Crystal	Space group	System	Theory	Remark	Result	experiment
YAuCu4	F-43m, #216	biaxially strained by +1.5% in the (001) plane	SevenNet-l3i5 (machine-learned potential)	-	E_strain 2.924 meV/atom; mean in-plane normal stress in the tension-positive convention 2.021 GPa	-
InAuSb2	P3m1, #156	-	GGA-PBE	-	V/N 33.4 Å³ per atom	-
ordered WSe0.75Te1.25	P3m1, #156	biaxially strained by -0.8% in the (0001) plane	rev-vdW-DF2	-	mh* (harmonic average over directions) 1.920 m₀; E_strain 1.754 meV/atom; mean in-plane normal stress in the tension-positive convention -1.464 GPa	-
TaAl3	Cmmm, #65	-	PET-OMat-S (machine-learned potential)	without LO-TO splitting	highest optical phonon frequency at Γ 347 1/cm	-
ordered InP0.4As0.6	Imm2, #44	biaxially strained by +1% in the (010) plane	r²SCAN	-	E_strain 2.084 meV/atom; mean in-plane normal stress in the tension-positive convention 1.202 GPa	-
AsSbSeTe2	-	sheet, +3% biaxial strain in its plane	HSE	-	ionization potential 5.49 eV	-
LaRu3Si2	P6/mmm	+4.5% biaxial strain in the (0001) plane	optB86b-vdW	-	V/N 16.8 Å³ per atom	unstrained LaRu3Si2 (P63/m): volume 16.55 Å³/atom (diffraction)
CdZnSc4O8	F-43m, #216	-	MACE-MPA-0+D3(BJ) (machine-learned potential)	-	E_f -3.07 eV per atom	-
TiMoC2	R-3m, #166	-	GGA-PBE	-	density of states within about 0.2 eV of the Fermi energy 0.325 states/eV per atom; mean Fermi speed 5.349 10⁵ m/s	-
SrHfNi2Sb2	R3m	-2% uniaxial strain along [1-100]	GGA-PBEsol	-	V/N 21.3 Å³ per atom	-
CdZnS2	P-4m2	-4.5% biaxial strain in the (001) plane	Stillinger-Weber (force field)	-	V/N 21.1 Å³ per atom	-
CaLaSn6	P4/mmm, #123	-	PET-OMAD-S (machine-learned potential)	-	incompressibility 54 GPa	-
ordered GaTe0.25Se0.75	P3m1, #156	-	GGA-PBE	doubtful: it includes the strain energy of another functional's geometry	E_f -0.50 eV per atom	-
Zr2WGe6	C222, #21	+4.5% [100]/[010] shear strain	GGA-PBEsol	-	average nearest-neighbour interatomic distance 2.667 Å; minimum first-shell coordination distance d_min of Ge 2.645 Å; first-shell Ge bond distance (max.) 2.998 Å	-
MgSnAs2	P3m1, #156	-	PET-OMAD-S (machine-learned potential)	-	GH 16.56 GPa; VRH Young's modulus 44.21 GPa; elastic tensor component C11 73.28 GPa; elastic tensor component C12 44.55 GPa; elastic tensor component C13 25.10 GPa; elastic tensor component C33 68.73 GPa	-
Ba2TiSnO6	Amm2	-	GGA-PBE	doubtful: it includes the strain energy of another functional's geometry	E_f -2.71 eV per atom	-
Pb2BiNbO6	P4/mmm, #123	-	SevenNet-0 (machine-learned potential)	-	V/N 15.8 Å³ per atom	-
GaAlO3	R3m, #160	-	WC	-	calculated Eg (direct) 2.928 eV	GaAlO3 (alloy, R-3c): band gap 6.45 eV (film, XPS energy-loss onset)
ordered Sn0.5Si0.5O2	F-43m, #216	-	GGA-PBEsol	without LO-TO splitting	highest optical phonon frequency at Γ 1084 1/cm	-
GaAlAsSb	R3m, #160	-	GW (G0W0 from PBEsol)	-	calculated VBM–CBM gap 1.07 eV	-
sinoite (Si2N2O)	-	under biaxial strain of +2% in the (100) plane, other dimensions fixed	PBE0@PBE	-	calculated Eg (direct) 6.965 eV	-
CuSiO3	Ibam, #72	-	mBJ	-	calculated VBM–CBM gap 3.12 eV	CuSiO3 (dehydrated dioptase, R-3): band gap 3.52 eV (powder, 300 K, UV-VIS reflectance)
Al2SbPO8	P222, #16	-	HSE06@PBE	-	calculated VBM–CBM gap 4.60 eV	-
Hf3VAlSi3	Pm	-	SCAN	-	density of states within about 0.2 eV of the Fermi energy 0.299 states/eV per atom	-